L12 SiNi₃, at the lattice parameters of PtNi₃ by DFT-r2SCAN (remark: doubtful) -> D(E) averaged from about 0.2 eV below to about 0.2 eV above EF 0.527 states/eV per atom, spin polarisation in the vicinity of the Fermi level -36.67 %
CsCl-type AgSc by revPBE -> D(E) averaged from about 0.2 eV below to about 0.2 eV above EF 0.830 states/eV per atom, Fermi-surface average of vF 4.484 10⁵ m/s, ħω_p (directional average) 5.013 eV, orientation-averaged ρλ product 10.27 10⁻¹⁶ Ω m²
Ir₂Co₂GeSi₃ in Pm by DFT-PBEsol -> D(E) averaged from about 0.2 eV below to about 0.2 eV above EF 0.368 states/eV per atom
tetragonal WSi₂ by DFT-r2SCAN -> D(E) averaged from about 0.2 eV below to about 0.2 eV above EF 0.069 states/eV per atom
δ-ZrH₂ by DFT-r2SCAN -> D(E) averaged from about 0.2 eV below to about 0.2 eV above EF 0.442 states/eV per atom, Fermi-surface average of vF 2.674 10⁵ m/s
Ni₆NbTa in Pmm2 by rSCAN -> D(E) averaged from about 0.2 eV below to about 0.2 eV above EF 0.593 states/eV per atom
SnOS in P4/nmm by DFT-PBE -> D(E) averaged from about 0.2 eV below to about 0.2 eV above EF 0.439 states/eV per atom
RuVO4 in Cmmm, +1.5% biaxial strain in the (001) plane by DFT-PBEsol -> D(E) averaged from about 0.2 eV below to about 0.2 eV above EF 0.536 states/eV per atom, strain energy Es 6.262 meV/atom, avg. in-plane stress (+ = tension) 7.007 GPa
CuSrSb in P6₃/mmc, under uniaxial strain of +1% in the [0001] direction by DFT-PBE (remark: doubtful) -> D(E) averaged from about 0.2 eV below to about 0.2 eV above EF 0.084 states/eV per atom
GaMn₃N in Pm3̄m by DFT (LDA) -> D(E) averaged from about 0.2 eV below to about 0.2 eV above EF 0.673 states/eV per atom, spin polarisation in the vicinity of the Fermi level -15.30 %, maximum site-projected spin moment 0.889 μB [experiment: ordered moment 2.34 μB (cubic, for Mn, 4.2 K)]
Nb₄TaN₅ in Amm2, biaxially strained by +2.25% in the (001) plane, cell otherwise fixed by DFT-r2SCAN -> D(E) averaged from about 0.2 eV below to about 0.2 eV above EF 0.055 states/eV per atom, strain energy Es 27.39 meV/atom, avg. in-plane stress (+ = tension) 17.37 GPa
K₂TeBrF₆ in Fm3̄m by DFT (LDA) -> D(E) averaged from about 0.2 eV below to about 0.2 eV above EF 0.338 states/eV per atom
Hf3Zr2N5 in I4/mmm, +2.25% shear strain between [100] and [001] by DFT-r2SCAN -> D(E) averaged from about 0.2 eV below to about 0.2 eV above EF 0.298 states/eV per atom
AuPtEu₂ in Fm3̄m by DFT-PBEsol (remark: doubtful) -> D(E) averaged from about 0.2 eV below to about 0.2 eV above EF 1.563 states/eV per atom, spin polarisation in the vicinity of the Fermi level 70.73 %
TiLaO₂Te in P4/mmm by DFT-PBE -> D(E) averaged from about 0.2 eV below to about 0.2 eV above EF 0.446 states/eV per atom, spin polarisation in the vicinity of the Fermi level 7.50 %
Zn₄Pd₂AuPt in Pmmm by DFT-PBE -> D(E) averaged from about 0.2 eV below to about 0.2 eV above EF 0.275 states/eV per atom
Hf₂S₂SeTe in P3m1 by vdW-DF -> D(E) averaged from about 0.2 eV below to about 0.2 eV above EF 0.320 states/eV per atom
orthorhombic RhGe, under uniaxial strain of +2.4% in the [100] direction by DFT-r2SCAN -> D(E) averaged from about 0.2 eV below to about 0.2 eV above EF 0.433 states/eV per atom, strain energy Es 5.351 meV/atom, σ (uniaxial, tension positive) 4.767 GPa
NiAs-type TiSb by DFT-PBEsol -> D(E) averaged from about 0.2 eV below to about 0.2 eV above EF 0.862 states/eV per atom
MoFe in Cmme by DFT (LDA) -> D(E) averaged from about 0.2 eV below to about 0.2 eV above EF 0.782 states/eV per atom, spin polarisation in the vicinity of the Fermi level -0.48 %, maximum site-projected spin moment 2.159 μB
AlTa in P4/mmm, +2% axial strain along [001] at fixed cross-section by DFT-PBEsol (remark: doubtful) -> D(E) averaged from about 0.2 eV below to about 0.2 eV above EF 0.346 states/eV per atom
Sn₂CoAu in Pmma by AM05 -> D(E) averaged from about 0.2 eV below to about 0.2 eV above EF 0.501 states/eV per atom
face-centered cubic Al by DFT-r2SCAN -> D(E) averaged from about 0.2 eV below to about 0.2 eV above EF 0.356 states/eV per atom, isotropic shear modulus μ (Hill approximation) 44.82 GPa, E_VRH 115.9 GPa, total energy with respect to the P63/mmc structure -17.94 meV/atom, ν (Hill average) 0.293, longitudinal sound velocity vl (polycrystalline) 7.363 km/s [experiment: shear modulus 26 GPa (typical value), Young's modulus 70 GPa (bulk), Poisson's ratio 0.33 (>99.5% pure), longitudinal speed of sound 6.42 km/s (polycrystal, 295 K)]
CoAgCu6 in P4/mmm, -3% biaxial strain in the (001) plane, other dimensions held by DFT-PBE (remark: doubtful) -> D(E) averaged from about 0.2 eV below to about 0.2 eV above EF 0.590 states/eV per atom, avg. in-plane stress (+ = tension) -10.80 GPa
In₃Au in P6₃/mmc by DFT-PBEsol (remark: doubtful) -> D(E) averaged from about 0.2 eV below to about 0.2 eV above EF 0.437 states/eV per atom
TiWO₄ in I4̄m2, ε_biax = -1.5% in the (001) plane by rSCAN -> D(E) averaged from about 0.2 eV below to about 0.2 eV above EF 0.264 states/eV per atom, strain energy Es 13.04 meV/atom, avg. in-plane stress (+ = tension) -12.60 GPa
L12 GaFe₃ by DFT-PBEsol -> D(E) averaged from about 0.2 eV below to about 0.2 eV above EF 0.517 states/eV per atom, Fermi-surface average of vF 2.614 10⁵ m/s, spin polarisation in the vicinity of the Fermi level -10.69 %, isotropic shear modulus μ (Hill approximation) 65.79 GPa, E_VRH 176.9 GPa, elastic stiffness constant C11 217.1 GPa
Sn₂CuGeO₄ in Cm by rev-vdW-DF2 -> D(E) averaged from about 0.2 eV below to about 0.2 eV above EF 0.454 states/eV per atom, spin polarisation in the vicinity of the Fermi level -7.10 %, maximum site-projected spin moment 0.193 μB
Sn₄Ge₃C in Pm by DFT-PBEsol -> D(E) averaged from about 0.2 eV below to about 0.2 eV above EF 0.223 states/eV per atom
WTaO₄ in I4̄m2 by DFT-PBEsol -> D(E) averaged from about 0.2 eV below to about 0.2 eV above EF 0.224 states/eV per atom, isotropic shear modulus μ (Hill approximation) 112.6 GPa, E_VRH 289.5 GPa, elastic stiffness constant C11 781.1 GPa, elastic stiffness constant C12 99.54 GPa, elastic stiffness constant C13 34.01 GPa
Ni₃Pt₄Pd in P4mm by DFT (LDA) -> D(E) averaged from about 0.2 eV below to about 0.2 eV above EF 1.722 states/eV per atom, spin polarisation in the vicinity of the Fermi level -31.94 %, maximum site-projected spin moment 0.603 μB
MgFeO3 in R-3, +2% biaxial strain in the (0001) plane by DFT-PBE (remark: doubtful: the average over energy may be far from the value at the Fermi level itself, and can even change the other way) -> D(E) averaged from about 0.2 eV below to about 0.2 eV above EF 0.595 states/eV per atom